First-principles data

Task: estimate the PBEsol result for SnCsI2Br (space group Imma) (atomic ordering with Imma symmetry).
Answer: volume per atom 43.5 Å³/atom

Q: What does PBEsol give for palmierite-type Ba3Nb2O8 (space group R-3m)?
A: The lattice constant a is 6.017 Å, the cell length c is 21.28 Å, the density ρ is 5.419 g cm⁻³, the average nearest-neighbor distance is 2.025 Å, the shortest center-to-vertex distance in the O coordination polyhedron is 1.835 Å and the distance from O to its farthest first-shell neighbor is 1.851 Å.
In the lab, Ba3Nb2O8 (R-3m) shows a = 6.048, c = 21.289 Å (diffraction).

Q: What does vdW-DF give for ScGe2SbS5 (space group P3m1)?
A: The orientationally averaged effective hole mass (harmonic average) is 1.350 m_e.

Task: estimate the GW (G0W0 from PBE) result for Tl2TeCl6 (space group Fm-3m) (+1% uniaxial strain along [001]).
Answer: theoretical energy gap 3.31 eV

Task: estimate the r²SCAN result for ordered In0.5Al0.5P (space group P-4m2) (in the GaAlP2 lattice).
Answer: Voigt–Reuss–Hill shear modulus 38.26 GPa, Hill-averaged Young's modulus 104.3 GPa, C11 190.9 GPa, C12 81.10 GPa and C13 110.1 GPa

Task: estimate the PBE result for In2AlAsP2 (space group P3m1) (at 2 GPa).
Answer: theoretical smallest direct gap 0.574 eV

Q: What does LDA give for SnSi5 (space group C2/m) (+3% biaxial strain in (100), no Poisson relaxation)?
A: The average nearest-neighbor distance is 2.407 Å, the shortest center-to-vertex distance in the Si coordination polyhedron is 2.323 Å and the distance from Si to its farthest first-shell neighbor is 2.611 Å.

Task: estimate the PET-OMat-S (machine-learned potential) result for wurtzite BP (space group P63mc).
Answer: volume per atom 11.8 Å³/atom
When BP (F-43m) is measured, the volume is 11.68 Å³/atom (diffraction).

Q: What does rev-vdW-DF2 give for AlAuTeSe (space group P4/nmm) (ε_biax = -1% in the (001) plane)?
A: The volume per atom is 23.3 Å³/atom.

Q: What does PBEsol give for an isolated sheet of GeBi2Te4 (uniaxial Δa/a0 = +1%, with a the shortest lattice vector) (remark: doubtful: the gap is so narrow that the bands may be inverted)?
A: The average electron effective mass is 0.08 m_e.

Q: What does PBEsol give for ordered Ba0.5Sr0.5ZrO3 (space group Fm-3m) ([110]–[001] shear strain: +2.25%)?
A: The theoretical smallest direct gap is 3.115 eV.

Task: estimate the PBE result for ZnMnSeS (space group P3m1) (+0.8% biaxial strain in the (0001) plane).
Answer: ε⊥ (normal to the (0001) plane) -0.644 %

Task: estimate the PBE result for Cu4Zn (space group P-6m2) (+5.4% shear strain between [0001] and [11-20]).
Answer: average nearest-neighbor distance 2.530 Å, shortest center-to-vertex distance in the Zn coordination polyhedron 2.569 Å and distance from Zn to its farthest first-shell neighbor 2.699 Å

Q: What does EAM (force field) give for L10 NiFe (space group P4/mmm)?
A: The lowest zone-center optical phonon frequency (negative if imaginary) is 199.9 1/cm.

Q: What does PBE+D3(BJ) give for ZrS2 (space group P-3m1) (ε_biax = -0.5% in the (0001) plane)?
A: The lattice constant a is 3.615 Å, the cell length c is 5.728 Å, the density ρ is 3.978 g cm⁻³, the average nearest-neighbor distance is 2.553 Å, the shortest center-to-vertex distance in the Zr coordination polyhedron is 2.553 Å and the distance from Zr to its farthest first-shell neighbor is 2.553 Å.
In experiments on unstrained ZrS2 (CdI2 type, P-3m1), a = 3.63, c = 5.85 Å. In experiments on unstrained ZrS2 (hexagonal, P-3m1), the density is 3.87 g/cm³.

Task: estimate the LDA result for a sheet of BiSbSTe2 (remark: doubtful).
Answer: ionization potential (IP) 5.09 eV

Q: What does GFN1-xTB (tight binding) give for ordered AlP0.25As0.75 (space group Pmm2) (ε_biax = +0.75% in the (001) plane)?
A: The volume per atom is 21.7 Å³/atom.

Task: estimate the Stillinger-Weber (force field) result for ordered ZnS0.2Te0.8 (space group R3m) (ε_biax = +1.2% in the (0001) plane).
Answer: volume per atom 26.9 Å³/atom

Q: What does PBEsol give for VTaN2 (space group P3m1) (-2% strain applied along the [0001] axis) (remark: doubtful)?
A: The E_strain is 8.859 meV/atom.

Task: estimate the LDA result for Sr2HfZrO6 (space group Amm2).
Answer: average electron effective mass 0.65 m_e

Q: What does PBEsol give for TiO2 (space group P3_121)?
A: The density ρ is 2.245 g cm⁻³, the average nearest-neighbor distance is 1.808 Å, the lattice constant a is 5.712 Å, the cell length c is 6.273 Å and the average distance from the Ti site to its 4 nearest neighbors is 1.808 Å.
In experiments on TiO2 (tetragonal), the density is 4.25 g/cm³ (theoretical (fully dense)).

Task: estimate the PBE result for RuTiSr2O6 (space group P4/mmm) ([100]–[001] shear strain: +1.5%).
Answer: density of states within about 0.2 eV of the Fermi energy 0.351 states/eV per atom, spin polarization around the Fermi energy 21.79 %, largest single-site spin moment (m_max) 0.483 Bohr magnetons, E_strain 0.727 meV/atom and τ_shear 1.262 GPa

Q: What does PET-OMAD-S (machine-learned potential) give for ordered In0.75Ga0.25N (space group P-43m)?
A: The compression modulus is 141 GPa.

Task: estimate the PBE result for ordered In0.5Ga0.5Te (space group P4/mmm) (remark: without LO-TO splitting).
Answer: top zone-centre optical mode 115 1/cm

Task: estimate the PBE0@PBE result for an isolated sheet of BN.
Answer: ionization potential (IP) 7.02 eV

Task: estimate the MACE-MPA-0 (machine-learned potential) result for AuSbO2 (space group R-3m).
Answer: C44 10.63 GPa, Poisson's ratio νH in the Hill approximation 0.403, polycrystalline longitudinal sound velocity 3.379 km/s, polycrystalline shear wave velocity 1.360 km/s and θD from elastic constants 176.1 K

Task: estimate the r²SCAN result for rock-salt BiSc.
Answer: volume per atom 27.2 Å³/atom

Q: What does PBE give for rock-salt SrTe (+1.6% biaxial strain in (001), no Poisson relaxation)?
A: The lowest zone-center optical phonon frequency (negative if imaginary) is 108.1 1/cm.

Task: estimate the PBE result for SnZnFe4W2 (space group R-3m) (opposite spins on successive (10-10) layers).
Answer: magnetic moment per atom 0.00 μB/atom

Task: estimate the PBE result for ScGa2BP4 (space group Pm) (at 4 GPa).
Answer: distance from P to its farthest first-shell neighbor 2.475 Å and volumetric change -4.867 %

Q: What does PBEsol give for SiC (space group P6_3/mmc)?
A: The density of states within about 0.2 eV of the Fermi energy is 0.114 states/eV per atom and the energy relative to the P3m1 phase is 711.7 meV/atom.

Q: What does r²SCAN give for an isolated sheet of GeBi2Se2Te2?
A: The theoretical smallest direct gap is 0.859 eV.